With r²SCAN, we obtain for NaTh2Si6N11 in P4bm a volume of 12.2 Å³/atom. With r²SCAN+U, we obtain for NaCoO2 in #33 a volume of 13.3 Å³/atom. Calculations on WIr2 in #63 with r²SCAN yield a volume of 14.6 Å³/atom. Calculations on Sr2OsC2 in #62 with GGA-PBEsol yield a volume of 19.8 Å³/atom. With r²SCAN, we obtain for Ta3VB8 in #191 a volume of 8.8 Å³/atom. Calculations on SrNi2Si in #166 with r²SCAN yield a volume of 18.3 Å³/atom. Calculations on Mo3S4 in #148 with r²SCAN+rVV10 yield a volume of 19.0 Å³/atom. In experiments on Mo3S4 (R-3), the volume is 18.99 Å³/atom (diffraction). With r²SCAN+rVV10, we obtain for MgZnSi2P4 in #82 a volume of 19.8 Å³/atom. Calculations on MgHg2ZnTe4 in #121 with r²SCAN+rVV10 yield a volume of 32.6 Å³/atom. Calculations on Hf2TiO6 in Pbcn with r²SCAN yield a volume of 11.4 Å³/atom. With r²SCAN, we obtain for Cu2V6O15 in #2 a volume of 11.6 Å³/atom. With r²SCAN+U, we obtain for SrCaCr(PO4)2 in P-1 a volume of 12.7 Å³/atom. Calculations on BaLaIr3Ge5 in #99 with SCAN yield a volume of 19.6 Å³/atom. Calculations on BaPd in #221 with r²SCAN yield a volume of 29.0 Å³/atom. Calculations on LaNiGa2 in #63 with r²SCAN yield a volume of 19.8 Å³/atom. Calculations on AlSnPO6 in #149 with HSEsol yield a volume of 9.0 Å³/atom. Calculations on Mg3Sb2 in #10 with r²SCAN yield a volume of 27.7 Å³/atom. In experiments on Mg3Sb2 (P-3m1), the volume is 26.18 Å³/atom (diffraction). Calculations on SrYbHf2O6 in Pmn21 with r²SCAN yield a volume of 13.2 Å³/atom. Calculations on LiVO3 in #161 with GGA-PBEsol yield a volume of 9.4 Å³/atom. Calculations on Ta3W2B12 in #191 with r²SCAN yield a volume of 9.2 Å³/atom. With r²SCAN, we obtain for Sc3Re2Ge3 in P63/mcm a volume of 17.0 Å³/atom. Calculations on YTa2O5N in Pc with HSEsol yield a volume of 11.9 Å³/atom. Calculations on ScAlN2 in #26 with r²SCAN yield a volume of 12.1 Å³/atom. With r²SCAN, we obtain for Zr10Co9CuSn2Bi8 in P-4 a volume of 19.7 Å³/atom. With GGA-PBEsol, we obtain for TiTc2Ga in #225 a volume of 14.1 Å³/atom. Calculations on Ni3CdZn2Al12 in #123 with r²SCAN yield a volume of 16.6 Å³/atom. Calculations on rhombohedral KNbO3 in R3m with r²SCAN+rVV10 yield a volume of 12.9 Å³/atom. In the lab, KNbO3 (P4mm) shows a volume of 12.98 Å³/atom (diffraction). With r²SCAN, we obtain for CdGaSbS in Pmn21 a volume of 27.1 Å³/atom. With r²SCAN, we obtain for LaMg11Zn in C2/m a volume of 23.1 Å³/atom. With HSE, we obtain for Ti5WO13 in #2 a volume of 10.7 Å³/atom. Calculations on YZrSi2O3N3 in #9 with r²SCAN yield a volume of 11.7 Å³/atom. Calculations on Re2IrB6 in Pmmn with r²SCAN yield a volume of 9.2 Å³/atom.